Relaxed structures from a DFT study of K on Zn's site in ZnTe (F-43m)

They can include metastable forms and reference structures, such as a clean host or a free molecule. Learned potentials proposed many of the starting structures, and made any amorphous part.

A periodic cell (KTe27Zn26, charge -1), relaxed in HSE06:
54
Lattice="9.1221 0 -9.1221 0 9.1221 -9.1221 9.1221 9.1221 0" pbc="T T T"
Zn 12.007 12.015 -18.189
Zn 15.133 15.155 -18.007
Te 10.36 10.394 -17.009
Te 13.566 13.565 -16.719
Te 16.636 16.641 -16.441
Zn 11.995 9.209 -15.371
Zn 9.18 12.016 -15.359
Zn 15.196 12.171 -15.197
Zn 12.165 15.198 -15.199
Zn 9.148 6.066 -15.107
Zn 6.069 9.155 -15.094
Te 13.569 10.644 -13.797
Te 10.645 13.567 -13.796
Te 10.677 7.628 -13.658
Te 16.721 13.665 -13.678
Te 13.682 16.709 -13.681
Te 7.626 10.689 -13.644
Zn 9.162 3.132 -12.168
Zn 6.087 6.076 -12.156
Zn 3.148 9.156 -12.17
Zn 15.153 9.371 -12.213
Zn 12.169 12.172 -12.169
Zn 9.358 15.16 -12.229
Zn 12.217 6.149 -12.118
Zn 9.133 9.137 -12.15
Zn 6.137 12.239 -12.108
Te 16.658 10.908 -10.707
Te 10.919 16.649 -10.721
Te 10.69 4.6 -10.622
Te 7.605 7.601 -10.638
Te 13.745 7.649 -10.588
Te 4.602 10.691 -10.617
Te 10.659 10.652 -10.618
Te 7.657 13.749 -10.586
Te 13.686 13.667 -10.643
Zn 6.075 3.134 -9.082
Zn 3.137 6.07 -9.095
Zn 9.133 6.096 -9.111
Zn 6.096 9.138 -9.11
Zn 12.199 9.164 -9.082
Zn 9.162 12.2 -9.084
Te 7.622 4.599 -7.553
Te 4.588 7.63 -7.565
Te 10.657 7.62 -7.588
Te 7.628 10.654 -7.585
Te 13.723 10.671 -7.557
Te 10.679 13.721 -7.565
Zn 3.07 3.074 -6.051
Zn 6.126 6.149 -6.025
Zn 9.164 9.164 -6.045
Te 4.597 4.602 -4.525
Te 7.655 7.65 -4.498
Te 10.688 10.67 -4.52
K 7.992 7.975 -1.122

A periodic cell (KTe27Zn26, net moment 1 μB), relaxed in HSE06:
54
Lattice="9.1221 0 -9.1221 0 9.1221 -9.1221 9.1221 9.1221 0" pbc="T T T"
Te 10.489 10.45 -16.876
Te 13.574 13.557 -16.728
Te 16.124 16.438 -16.142
Zn 12.097 9.21 -15.269
Zn 15.176 12.154 -15.187
Zn 9.047 6.079 -15.038
Te 10.636 13.56 -13.79
Te 10.623 7.648 -13.67
Te 13.669 10.597 -13.695
Te 13.671 16.709 -13.692
Te 7.612 10.757 -13.614
Te 16.71 13.578 -13.603
Zn 12.176 12.154 -12.189
Zn 6.092 6.057 -12.149
Zn 12.133 6.134 -12.136
Zn 9.104 9.155 -12.141
Zn 15.245 9.22 -12.118
Zn 18.197 12.096 -12.053
Te 11.22 16.443 -11.237
Te 13.76 13.579 -10.654
Te 10.636 4.554 -10.643
Te 7.595 7.602 -10.647
Te 13.665 7.649 -10.631
Te 10.621 10.689 -10.632
Te 4.631 10.758 -10.627
Te 7.643 13.862 -10.598
Te 16.83 10.511 -10.534
Zn 6.191 2.976 -9.169
Zn 3.204 6.081 -9.194
K 9.045 17.005 -9.202
Zn 12.017 2.939 -9.082
Zn 9.117 6.077 -9.125
Zn 15.014 6.056 -9.055
Zn 6.103 9.155 -9.137
Zn 12.137 9.159 -9.111
Zn 9.117 12.238 -9.125
Te 10.58 13.877 -7.663
Te 7.6 4.554 -7.605
Te 4.575 7.648 -7.617
Te 10.636 7.607 -7.607
Te 7.613 10.689 -7.619
Te 13.6 10.769 -7.627
Zn 9.161 2.939 -6.223
Zn 2.99 3.235 -6.13
Zn 12.136 6.05 -6.107
Zn 6.109 6.135 -6.107
Zn 9.134 9.158 -6.105
Zn 5.952 0.319 -5.971
Te 4.554 4.655 -4.567
Te 7.613 7.65 -4.575
Te 10.619 10.767 -4.642
Zn 3.153 0.32 -3.164
Zn 9.188 6.058 -3.225
Zn 6.112 3.223 -3.008

A periodic cell (KTe27Zn26, charge +1), relaxed in DD-RSH-CAM:
54
Lattice="9.1221 0 -9.1221 0 9.1221 -9.1221 9.1221 9.1221 0" pbc="T T T"
Te 10.453 10.381 -16.912
Te 13.575 13.49 -16.741
Te 15.913 16.502 -15.916
Zn 12.095 9.223 -15.272
Zn 9.002 6.11 -14.951
Te 10.623 13.492 -13.791
Te 10.622 7.68 -13.655
Te 13.682 10.576 -13.683
Te 13.683 16.526 -13.685
Te 16.742 13.497 -13.579
Te 7.635 10.831 -13.52
Zn 12.182 12.118 -12.183
Zn 6.16 5.935 -12.083
Zn 12.124 6.15 -12.122
Zn 9.103 9.149 -12.106
Zn 15.27 9.221 -12.093
Zn 9.097 2.904 -11.995
Te 11.449 16.501 -11.455
Te 10.645 4.544 -10.644
Te 7.601 7.575 -10.641
Te 13.657 7.676 -10.62
Te 10.606 10.706 -10.606
Te 4.727 10.835 -10.599
Te 13.786 13.495 -10.625
Te 16.907 10.392 -10.459
Te 7.695 14.01 -10.547
Zn 3.294 6.111 -9.241
Zn 6.252 2.906 -9.149
Zn 11.99 2.898 -9.094
Zn 9.125 6.053 -9.119
Zn 6.141 9.15 -9.134
Zn 12.112 9.15 -9.102
Zn 9.127 12.288 -9.116
K 9.114 16.826 -9.13
Zn 14.953 6.1 -9.002
Te 10.549 14.021 -7.696
Te 7.601 4.544 -7.597
Te 10.645 7.577 -7.6
Te 4.591 7.678 -7.618
Te 7.642 10.706 -7.632
Te 13.521 10.838 -7.642
Zn 9.147 2.895 -6.251
Zn 2.965 3.372 -6.158
Zn 12.085 5.933 -6.159
Zn 6.124 6.15 -6.116
Zn 9.146 9.149 -6.128
Zn 6.062 12.117 -6.059
Zn 5.968 0.585 -5.973
Te 10.61 10.835 -4.72
Te 4.561 4.708 -4.561
Te 7.625 7.676 -4.583
Zn 9.241 6.099 -3.289
Zn 3.15 0.587 -3.14
Zn 6.156 3.368 -2.964

A periodic cell (KTe27Zn26, charge -1), relaxed in DD-RSH-CAM:
54
Lattice="9.1221 0 -9.1221 0 9.1221 -9.1221 9.1221 9.1221 0" pbc="T T T"
Zn 11.977 11.983 -18.185
Zn 15.128 15.147 -17.994
Te 10.304 10.335 -17.063
Te 13.549 13.545 -16.724
Te 16.64 16.647 -16.439
Zn 11.965 9.209 -15.401
Zn 9.182 11.984 -15.389
Zn 15.195 12.17 -15.197
Zn 12.165 15.193 -15.199
Zn 9.159 6.071 -15.103
Zn 6.072 9.168 -15.092
Te 13.549 10.637 -13.817
Te 10.639 13.549 -13.814
Te 16.715 13.666 -13.679
Te 13.68 16.704 -13.683
Te 10.691 7.632 -13.65
Te 7.631 10.701 -13.635
Zn 9.171 3.135 -12.162
Zn 6.085 6.078 -12.159
Zn 3.15 9.168 -12.168
Zn 15.147 9.386 -12.218
Zn 12.168 12.171 -12.172
Zn 9.372 15.152 -12.234
Zn 12.232 6.155 -12.111
Zn 9.134 9.137 -12.15
Zn 6.144 12.252 -12.102
Te 16.668 10.906 -10.696
Te 13.685 13.668 -10.651
Te 10.922 16.653 -10.718
Te 10.701 4.607 -10.617
Te 7.605 7.603 -10.639
Te 13.767 7.655 -10.585
Te 4.61 10.702 -10.612
Te 10.659 10.655 -10.616
Te 7.66 13.773 -10.582
Zn 6.08 3.138 -9.073
Zn 3.142 6.073 -9.084
Zn 9.133 6.096 -9.11
Zn 6.096 9.139 -9.108
Zn 12.203 9.163 -9.082
Zn 9.159 12.204 -9.086
Te 4.596 7.634 -7.551
Te 10.658 7.622 -7.586
Te 7.63 10.656 -7.583
Te 13.72 10.676 -7.557
Te 10.68 13.72 -7.565
Te 7.628 4.607 -7.542
Zn 3.072 3.078 -6.049
Zn 6.134 6.156 -6.01
Zn 9.163 9.163 -6.04
Te 4.598 4.603 -4.524
Te 7.659 7.656 -4.475
Te 10.688 10.676 -4.522
K 7.99 7.971 -1.126

A periodic cell (KTe27Zn26, net moment 1 μB), relaxed in DD-RSH-CAM:
54
Lattice="9.1221 0 -9.1221 0 9.1221 -9.1221 9.1221 9.1221 0" pbc="T T T"
Te 10.455 10.406 -16.91
Te 13.558 13.544 -16.73
Te 16.118 16.454 -16.137
Zn 12.088 9.215 -15.278
Zn 15.175 12.156 -15.187
Zn 9.041 6.082 -15.03
Te 10.634 13.546 -13.806
Te 10.626 7.653 -13.671
Te 13.668 10.595 -13.696
Te 13.672 16.72 -13.693
Te 7.617 10.77 -13.6
Te 16.713 13.566 -13.589
Zn 12.177 12.156 -12.19
Zn 15.21 15.178 -12.153
Zn 12.135 6.136 -12.138
Zn 9.102 9.152 -12.139
Zn 15.252 9.224 -12.111
Zn 18.197 12.076 -12.034
Te 11.225 16.457 -11.244
Te 13.774 13.565 -10.652
Te 10.639 4.557 -10.645
Te 7.593 7.598 -10.648
Te 13.667 7.654 -10.632
Te 10.62 10.692 -10.631
Te 4.644 10.772 -10.621
Te 7.654 13.891 -10.588
Te 16.863 10.468 -10.5
Zn 6.209 2.957 -9.167
Zn 3.213 6.083 -9.2
K 9.047 16.934 -9.192
Zn 11.999 2.919 -9.083
Zn 9.117 6.074 -9.125
Zn 6.105 9.153 -9.138
Zn 12.134 9.156 -9.112
Zn 9.118 12.242 -9.124
Zn 15.006 6.057 -9.049
Te 10.57 13.907 -7.673
Te 7.6 4.557 -7.602
Te 10.637 7.602 -7.606
Te 4.574 7.653 -7.615
Te 7.614 10.692 -7.62
Te 13.587 10.782 -7.633
Zn 9.16 2.919 -6.241
Zn 2.979 3.256 -6.142
Zn 12.139 6.049 -6.104
Zn 6.108 6.137 -6.105
Zn 9.134 9.155 -6.107
Zn 5.95 0.349 -5.969
Te 10.614 10.78 -4.654
Te 4.553 4.657 -4.567
Te 7.612 7.656 -4.573
Zn 3.156 0.349 -3.168
Zn 9.194 6.058 -3.234
Zn 6.123 3.244 -2.997

A periodic cell (KTe27Zn26, charge -1), relaxed in r2SCAN+rVV10 with forces of up to 0.12 eV/Å left:
54
Lattice="9.1221 0 -9.1221 0 9.1221 -9.1221 9.1221 9.1221 0" pbc="T T T"
Zn 12.008 12.014 -18.201
Zn 15.126 15.146 -18.007
Te 10.375 10.41 -16.992
Te 13.564 13.561 -16.719
Te 16.617 16.621 -16.425
Zn 11.994 9.195 -15.371
Zn 9.167 12.016 -15.356
Zn 15.194 12.174 -15.195
Zn 12.169 15.194 -15.196
Zn 9.148 6.064 -15.099
Zn 6.064 9.156 -15.092
Te 13.565 10.642 -13.801
Te 10.646 13.563 -13.798
Te 16.714 13.666 -13.68
Te 13.678 16.706 -13.685
Te 10.674 7.619 -13.649
Te 7.621 10.678 -13.639
Zn 9.161 3.142 -12.171
Zn 3.151 9.157 -12.176
Zn 15.145 9.373 -12.221
Zn 12.172 12.175 -12.172
Zn 9.359 15.151 -12.236
Zn 15.202 15.2 -12.164
Zn 12.222 6.152 -12.108
Zn 9.133 9.136 -12.146
Zn 6.139 12.237 -12.106
Te 16.643 10.921 -10.722
Te 13.684 13.67 -10.651
Te 10.934 16.629 -10.74
Te 10.683 4.603 -10.623
Te 7.6 7.598 -10.643
Te 13.734 7.655 -10.58
Te 4.607 10.68 -10.622
Te 10.661 10.655 -10.617
Te 7.661 13.735 -10.582
Zn 6.071 3.143 -9.084
Zn 3.144 6.067 -9.094
Zn 9.133 6.105 -9.111
Zn 6.1 9.137 -9.11
Zn 12.197 9.175 -9.071
Zn 9.17 12.199 -9.075
Te 7.621 4.603 -7.562
Te 4.596 7.622 -7.568
Te 10.662 7.62 -7.582
Te 7.628 10.656 -7.581
Te 13.725 10.68 -7.551
Te 10.684 13.725 -7.56
Zn 3.076 3.085 -6.044
Zn 6.137 6.152 -6.022
Zn 9.174 9.175 -6.047
Te 4.603 4.609 -4.519
Te 7.663 7.657 -4.509
Te 10.693 10.678 -4.517
K 7.983 7.964 -1.133
